First-principles data

KSnAs (#186)
functional: LDA
mean atomic volume: 29.4 Å3/atom
lab value: volume 31.21 Å³/atom (diffraction)

LiCu$_2$Ge (#225)
functional: MS2
mean atomic volume: 12.3 Å3/atom
lab value: volume 12.78 Å³/atom (diffraction)